Simulation summary

Y3VO5(OH)3 (P21/m) / HSE06 / largest absolute integrated magnetization in any V atomic sphere: 0.72 Bohr magnetons
TlCdFeF6 (P-31c) / HSE06 / largest absolute integrated magnetization in any Fe atomic sphere: 4.13 Bohr magnetons
green phase BaTm2CuO5 / HSE06 (remark: 4f moments left out) / largest absolute integrated magnetization in any Cu atomic sphere: 0.71 Bohr magnetons
PbMn5Br12 (C2/m) / HSE06 / largest absolute integrated magnetization in any Mn atomic sphere: 4.59 Bohr magnetons
Ac2ZnCrO6 (P4/mmm) / HSE06 / largest absolute integrated magnetization in any Cr atomic sphere: 1.65 Bohr magnetons
FeGa2GeO6 (C2/c) / HSE06 / largest absolute integrated magnetization in any Fe atomic sphere: 3.46 Bohr magnetons
Co4Ta2O9 (P-3c1) / HSE06 / largest absolute integrated magnetization in any Co atomic sphere: 2.61 Bohr magnetons [expt.: ordered moment = 2.74 μB (single crystal, for Co, single-crystal neutron diffraction at 15 K)]
InCrTeO6 (P-31c) / HSE06 / largest absolute integrated magnetization in any Cr atomic sphere: 2.44 Bohr magnetons
SrFeF6 (P-1) / HSE06 / largest absolute integrated magnetization in any Fe atomic sphere: 3.26 Bohr magnetons / largest absolute integrated magnetization in any F atomic sphere: 0.12 Bohr magnetons
Fr4CoO4 (C2/m) / HSE06 / largest absolute integrated magnetization in any Co atomic sphere: 2.22 Bohr magnetons / largest absolute integrated magnetization in any O atomic sphere: 0.14 Bohr magnetons
Rb2SrMnBr6 (Fm-3m) / HSE06 / largest absolute integrated magnetization in any Mn atomic sphere: 4.54 Bohr magnetons
CaVF5 (C2/c) / HSE06 / largest absolute integrated magnetization in any V atomic sphere: 1.51 Bohr magnetons